According to DFT-PBEsol, MnCoAl₂ (space group P4/mmm, #123) has a net spin moment of 0.55 μ_B/atom. According to DFT-PBEsol, zincblende MgSe (space group F-43m, #216) (remark: without LO-TO splitting) has an ω_max(Γ) of 271 cm⁻¹. At the DFT-r2SCAN level, trigonal Te (space group P3121) (remark: doubtful: it relaxed to a cell whose proportions differ from the given one's by over 8%) shows an elastic stiffness constant C33 of 59.46 GPa, an elastic stiffness constant C44 of 23.13 GPa, a VRH Poisson's ratio of 0.221, a polycrystalline P-wave velocity of 2.283 km s⁻¹, a polycrystalline shear wave velocity of 1.366 km s⁻¹ and an elastic Debye temperature θ_D of 135.8 K. Measurements on Te (P3121) find a C33 of 70 GPa (trigonal, single crystal), a C44 of 31.4 GPa (trigonal, single crystal), a Poisson's ratio of 0.33 (hexagonal), a longitudinal speed of sound of 2610 m/s (hexagonal, 293 K), a transverse speed of sound of 1.41 km/s (polycrystal, 98% dense, ultrasonic pulse-echo) and a Debye temperature of 153 K (trigonal). According to DFT-PBE, Sc5FeSb3 (space group P63/mcm) (remark: doubtful) has a N(E) within ~0.4 eV of E_F of 0.909 states/eV per atom. According to DFT-PBEsol, HfTi₇N₈ (space group P2/m, #10) ((100) in-plane biaxial strain of -1%) has a lattice parameter a of 5.238 angstrom, a b of 2.974 angstrom, a c-axis lattice parameter of 9.860 angstrom, a ρ_calc of 6.868 g/cc, a mean nearest-neighbour distance of 2.095 angstrom and a shortest center-to-vertex distance in the Ti coordination polyhedron of 2.083 angstrom. At the DFT (LDA) level, SrCaSn₂O₆ (space group P4/mmm, #123) (remark: doubtful: it includes the strain energy of another functional's geometry) shows an E_form of -2.55 eV per atom. At the PET-OMat-S (machine-learned potential) level, SnCd₂SeTe₂ (space group P-3m1, #164) (remark: without LO-TO splitting) shows an ω_max(Γ) of 138 cm⁻¹. According to HSE06@PBE, GeS₂ (space group P4₂/nmc, #137) ((001) in-plane biaxial strain of -1.5%) has a calculated direct band gap of 2.475 eV. According to PBE+U, Pb₃Ta₂O₈ (space group C2, #5) (remark: doubtful: it relaxed to a cell whose proportions differ from the given one's by over 8%) has an electron band mass of 0.95 m_0. According to LAK, a 2D sheet of CuTe₂Br (with the lattice vectors of CuTe₂Cl) has an ionization energy of 5.08 eV. According to DFT (LDA), In4GaAsSb4 (space group R-3m) has a N(E) within ~0.2 eV of E_F of 0.573 states/eV per atom. At the PBE+D3(BJ) level, HfNCl (space group R-3m, #166) ((0001) in-plane biaxial strain of +2.4%) shows a lowest ω_opt(Γ) (< 0 if imaginary) of 107.1 cm⁻¹ and an average ε_∞ of 5.098. At the DFT-PBE level, Co₃NiSi₄ (space group R3, #146) shows a N(E) within ~0.2 eV of E_F of 0.391 states/eV per atom. According to r²SCAN+D3(BJ), TiBr₄ (space group C2/c, #15) ((001) in-plane biaxial strain of +1.2%) has a V/N of 29.8 Å³/atom. Experimentally, unstrained TiBr4 (Pa-3) has a volume of 35.67 Å³/atom (diffraction). At the WC level, ZrNbN₂ (space group P4/mmm, #123) shows an electronic DOS g(E_F) of 0.425 states/eV per atom, an average electron speed at the Fermi level of 8.843 10⁵ m/s and an energy per atom referenced to the P3m1 structure of -447.7 meV atom⁻¹. At the DFT-PBE level, TiTaCo₆ (space group P4/mmm, #123) ([110]–[001] shear strain: +1.12%) shows a calculated electronic band gap of 0.00 eV. At the HSE06@PBE level, Ga₇AlAs₈ (space group P-4m2, #115) shows a calculated electronic band gap of 1.39 eV. According to rigid-ion Morse (force field), MgZnO₂ (space group I-42d, #122) has an energy relative to the Cmmm ordering of 0.624 meV atom⁻¹. According to vdW-DF2, Sr₂ScBiO₆ (space group P4/mmm, #123) has an E_form of -2.63 eV per atom. According to DFT-PBEsol, cubic NbC has a N(E) within ~0.2 eV of E_F of 0.361 states/eV per atom and an average electron speed at the Fermi level of 8.204 10⁵ m/s. According to MACE-MPA-0 (machine-learned potential), HfZr2NbO8 (space group P-4m2) (+3% uniaxial strain along [100], other dimensions held) has a strain energy of 10.13 meV atom⁻¹ and a uniaxial stress σ (positive in tension) of 9.118 GPa. According to DFT-r2SCAN, Cu₂GaVSe₄ (space group I-4, #82) (with the lattice vectors of Cu₂GaAlSe₄) has a maximum atom-resolved spin moment of 1.777 μB. According to PET-MAD-S 1.6 (machine-learned potential), CdZnSe2 (space group P3m1) (remark: without LO-TO splitting) has an ω_max(Γ) of 208 cm⁻¹. According to MACE-MPA-0 (machine-learned potential), Ca2RuTaO6 (space group I4/m) (remark: without LO-TO splitting) has an ω_max(Γ) of 787 cm⁻¹. At the MACE-MPA-0 (machine-learned potential) level, Co2PdSi6 (space group P-3m1) shows a shear modulus (VRH average) of 51.34 GPa, an isotropic Young's modulus in the Voigt–Reuss–Hill (VRH) scheme of 140.3 GPa, an elastic stiffness constant C11 of 249.1 GPa, an elastic stiffness constant C12 of 132.8 GPa, an elastic stiffness constant C13 of 141.1 GPa and an elastic stiffness constant C33 of 246.0 GPa. According to PET-MAD-S 1.6 (machine-learned potential), W2Mo3N5 (space group P-6m2) has an elastic stiffness constant C44 of 70.10 GPa, a VRH Poisson's ratio of 0.336, a polycrystalline P-wave velocity of 6.102 km s⁻¹, a polycrystalline shear wave velocity of 3.032 km s⁻¹ and an elastic Debye temperature θ_D of 468.4 K. According to rVV10, WMoS₃Se (space group P3m1, #156) has a V/N of 19.2 Å³/atom. At the mBJ level, InAlO3 (space group R32) (-2.25% biaxial strain in the (11-20) plane) shows a hole eff. mass (directional harmonic avg.) of 1.422 m_0. According to PBEsol+D3(BJ), monoclinic GaAlO3 (space group C2/m) (+1.5% biaxial strain in the (001) plane) has a calculated electronic band gap of 3.03 eV. In experiments on GaAlO3 (alloy, R-3c), the band gap is 6.45 eV (film, XPS energy-loss onset). According to DFT-r2SCAN, La₄ZrSi₂O₁₂ (space group R-3, #148) ((0001) in-plane biaxial strain of -1.6%) has a calculated electronic band gap of 4.37 eV. At the DFT-PBE level, B13Ge2 (space group R-3m) (remark: without LO-TO splitting) shows an ω_max(Γ) of 929 cm⁻¹. According to DFT-PBEsol, In₃GaN₃As (space group P3m1, #156) (remark: without LO-TO splitting) has an ω_max(Γ) of 544 cm⁻¹.